Calculations on CaF2-type NiSi2 (under 20 GPa pressure) with GGA-PBEsol yield a lattice constant a of 5.214 Å, a density of 5.382 g/cm³, a mean distance to the nearest neighbour of 2.258 Å, a shortest distance from Si to its first shell of neighbours of 2.258 Å, a longest distance from Si to its first shell of neighbours of 2.258 Å and a change in volume of -9.475 %. Experiment gives NiSi2 (cubic, Fm-3m) at ambient pressure a = 5.416 Å and a density of 4.83 g/cm³ (298 K).

Calculations on WVN2 in #187 with GGA-PBEsol yield a volume of 9 Å³/atom.

Calculations on bct Sn in #139 with GGA-PBEsol yield a bulk modulus of 54 GPa. Experiment gives it a bulk modulus of 56.65 GPa (body-centered tetragonal, high-pressure phase, extrapolated to zero pressure, diamond anvil XRD).

With SCAN, we obtain for ZrPtGe in #216 an elastic constant C44 of 85.56 GPa, a Poisson's ratio (Hill average) of 0.300, a longitudinal speed of sound in a polycrystal of 5.055 km/s, a transverse speed of sound in a polycrystal of 2.703 km/s and an elastic Debye temperature of 336.4 K.

With PET-OMAD-S (machine-learned potential), we obtain for wurtzite ZnS (remark: without LO-TO splitting) a highest zone-center phonon frequency of 337 cm-1. In experiments on ZnS (F-43m), the highest zone-centre phonon is 278 cm⁻¹ (at 16 K, by Raman scattering).

With PET-OMAD-S (machine-learned potential), we obtain for TiTaCu2 in P-6m2 a volume of 14 Å³/atom.

Calculations on Cd2HgS3 in #119 with PBEsol+D3 yield a volume of 24 Å³/atom.

Calculations on MgGeN2 in R3m with PET-OMAD-S (machine-learned potential) (remark: without LO-TO splitting) yield a highest zone-center phonon frequency of 812 cm-1.

Calculations on Zr2HfCN2 in #139 with GGA-PBEsol yield a bulk modulus of 265 GPa.

With GGA-PBE, we obtain for CsCl-type MgRh in Pm-3m a volume of 15 Å³/atom. Experiment gives it a volume of 14.88 Å³/atom (diffraction).

With DFT-LDA, we obtain for rock salt TaC an elastic constant C44 of 185.8 GPa, a Poisson's ratio (Hill average) of 0.231, a longitudinal speed of sound in a polycrystal of 6.748 km/s, a transverse speed of sound in a polycrystal of 3.991 km/s and an elastic Debye temperature of 595.0 K. Measurements on it find a C44 of 190 GPa (B1, single crystal, neutron data), a Poisson's ratio of 0.24 (experiment of Brown et al. 1966) and a Debye temperature of 489 K (calorimetric, computed per mole of metal atoms only, low-temperature specific heat).

With PET-OMAD-S (machine-learned potential), we obtain for Sc3PbS4 in #221 a bulk modulus of 89 GPa.

Calculations on B2 BePd in #221 with GGA-PBEsol yield a lattice constant a of 2.798 Å, a density of 8.755 g/cm³ and a mean distance to the nearest neighbour of 2.423 Å. In the lab, it shows a = 2.813 Å (diffraction) and a density of 8.54 g/cm³ (X-ray density).

Calculations on Hf2Ge in #140 (+1.2% equibiaxial strain in (001)) with GGA-PBEsol (remark: doubtful) yield a phonon-limited resistivity at 300 K of 27 μΩ cm. When unstrained Hf2Ge (I4/mcm) is measured, the resistivity is 40 μΩ cm (polycrystal, 293 K, four-probe).

With PET-OMAD-S (machine-learned potential), we obtain for rock salt ZnO in #225 (under 12 GPa pressure) a shear modulus (Hill average) of 84.82 GPa, a Young's modulus (Hill average) of 227.6 GPa, an elastic constant C11 of 347.1 GPa, an elastic constant C12 of 185.8 GPa, an elastic constant C44 of 87.71 GPa and a Poisson's ratio (Hill average) of 0.342. Experimentally, ZnO (P63mc) at ambient pressure has a shear modulus of 45.6 GPa (ceramic, pore-free) and a Young's modulus of 124 GPa (298 K). Experimentally, ZnO (wurtzite, P63mc) at ambient pressure has a Poisson's ratio of 0.35 (single crystal, average computed from measured stiffnesses).

With GGA-PBEsol, we obtain for InAl2AsSb2 in I-4m2 (remark: without LO-TO splitting) a highest zone-center phonon frequency of 331 cm-1.

Calculations on loellingite FeAs2 (under 20 GPa pressure) with GGA-PBEsol yield a lattice constant a of 5.113 Å, a lattice constant b of 5.735 Å, a lattice constant c of 2.722 Å, a density of 8.558 g/cm³, a mean distance to the nearest neighbour of 2.251 Å and a shortest distance from Fe to its first shell of neighbours of 2.251 Å. In the lab, FeAs2 (Pnnm) shows a = 5.3, b = 5.984, c = 2.882 Å (diffraction, on the paper's own axes). In the lab, FeAs2 (orthorhombic, Pnnm) at ambient pressure shows a density of 7.477 g/cm³ (300 K).

With GGA-PBEsol, we obtain for GaInN2 in #156 (remark: without LO-TO splitting) a highest zone-center phonon frequency of 647 cm-1.

With GLLB-SC, we obtain for zinc blende SiGe (-1% equibiaxial strain in (001)) a hole mass (harmonic mean over directions) of 0.171 m_e.

Calculations on Al2Sn in #225 with MACE-MPA-0 (machine-learned potential) yield a lowest optical phonon at the zone centre (negative if imaginary) of 164.1 cm⁻¹.

With PBE+D3, we obtain for hcp Zn (remark: doubtful) a mean Fermi velocity of 14.57 10⁵ m/s.

With PBE0@PBE, we obtain for Cs3RbPd2C4 in #8 a calculated band gap of 3.4 eV.

With r²SCAN, we obtain for fcc ScH2 a density of states within about 0.2 eV of the Fermi level of 0.223 states/eV per atom, a mean Fermi velocity of 5.922 10⁵ m/s, a Drude plasma energy (mean over directions) of 4.846 eV and a resistivity times mean free path, ρλ (mean over directions) of 12.65 10⁻¹⁶ Ω m².

With DFT-LDA, we obtain for 2H-AgInO2 a volume of 14 Å³/atom. Measurements on AgInO2 (R-3m) find a volume of 14.63 Å³/atom (diffraction).

With r²SCAN, we obtain for ε-ZrH2 a resistivity times mean free path, ρλ (in the basal plane) of 19.84 10⁻¹⁶ Ω m² and a resistivity times mean free path, ρλ (along c) of 18.55 10⁻¹⁶ Ω m².

With WC, we obtain for ZnTe a calculated band gap of 1.2 eV. Experiment gives it a band gap of 2.25 eV (cubic, 300 K).

With PET-OMat-S (machine-learned potential), we obtain for NaAs3 in #166 (remark: doubtful: the cell is unstable against strain in DFT) an elastic constant C11 of 0.49 GPa, an elastic constant C12 of 25.05 GPa, an elastic constant C13 of 6.79 GPa, an elastic constant C33 of 25.81 GPa and an elastic constant C44 of 0.18 GPa.

With PET-OMAD-S (machine-learned potential), we obtain for VNbC in P3m1 a bulk modulus of 204 GPa.

With GGA-PBEsol, we obtain for antifluorite Li2S in #225 (+3% equibiaxial strain in (110)) a lowest optical phonon at the zone centre (negative if imaginary) of 284.4 cm⁻¹.

Calculations on argutite (GeO2) (+4.5% equibiaxial strain in (100)) with DFT-LDA yield a volume of 10 Å³/atom. When unstrained GeO2 (P42/mnm) is measured, the volume is 9.20 Å³/atom (diffraction).

Calculations on antifluorite K2S (under 2 GPa pressure) with r²SCAN+D3(BJ) yield a volume of 30 Å³/atom. Experiment gives K2S (Fm-3m) at ambient pressure a volume of 33.65 Å³/atom (diffraction).

With PET-OMat-S (machine-learned potential), we obtain for WGeSi in #43 a shear modulus (Hill average) of 75.92 GPa, a Young's modulus (Hill average) of 200.5 GPa, a Poisson's ratio (Hill average) of 0.321, a longitudinal speed of sound in a polycrystal of 5.153 km/s, a transverse speed of sound in a polycrystal of 2.647 km/s and an elastic Debye temperature of 361.6 K.